Computed values

At the HSE06 level, a neutral Pd vacancy (next to 8 Pd and 4 Zr) in ZrPd6Ga [P4/mmm] (32-atom cell) shows a density of states within about 0.4 eV of the Fermi level of 0.208 states/eV per atom.

At the r2SCAN+rVV10 level, Li substituting for Au (LiAu) (12-fold site) in Au7 Cu2 [P-62m] (1 in 21) (remark: doubtful) shows a density of states within about 0.4 eV of the Fermi level of 0.286 states/eV per atom.

At the vdW-DF2 level, I1 S1 Sb1 [C2/m] shows a calculated widest gap near the Fermi level of 1.368 eV and a calculated gap between filled and empty levels of 1.368 eV. Experimentally, I1 S1 Sb1 (Pnma) has a band gap of 1.9 eV (powder, room-temperature diffuse reflectance).

At the PBEsol level, Ba1 Ga1 Pd2 Sb1 (100) [P4/nmm] (4.6 Å film) shows a surface energy of 0.76 J/m².

At the PBEsol level, a neutral F interstitial in Ga6AlAs7 [C2] (56-atom cell) shows a calculated widest gap near the Fermi level of 0.633 eV and a calculated gap between filled and empty levels of 0.000 eV.

At the HSE06 level, the (010) surface of Sn2Ge3S2Se3 [Cm] (7.9 Å film) shows a calculated smallest direct gap of 1.396 eV.

According to HSE06, a neutral missing Cd atom (VCd) (site 4 of 4) in Cd4 S4 Se1 Sn1 [Cm] (30-atom cell, from the pure elements) (remark: doubtful: it includes the strain energy of another functional's geometry) has a defect formation energy of 1.16 eV.

According to vdW-DF, a neutral missing Zn atom (VZn) (site 3 of 5) in Ir1 Sr2 Zn7 [P-4m2] (30-atom cell) has a density of states within about 0.4 eV of the Fermi level of 0.484 states/eV per atom.

According to DD-r2SCANH+SOC, a neutral missing S atom (VS) (site 3 of 3) in Pb5 S3 Se1 Te1 [Imm2] (30-atom cell) has a calculated gap between filled and empty levels of 0.062 eV.

At the r²SCAN level, As2 Pt1 Rb4 [C2/m] shows a volume of 40.1 Å³ per atom.

At the HSE06 level, Si substituting for Sn (site 1 of 3) in MgMn6Sn6 [P6/mmm] (16.7% Si) (remark: doubtful) shows a net spin moment of the cell of 19.41 μB.

According to PBEsol, alpha-OsP4 [P2_1/c] has a calculated widest gap near the Fermi level of 0.526 eV and a calculated gap between filled and empty levels of 0.526 eV. In the lab, OsP4 (P21/c) shows a band gap of 0.4 eV (r, CdP4 type, powder, 300 to 500 K, thermal gap, twice the resistivity activation energy, resistivity vs temperature).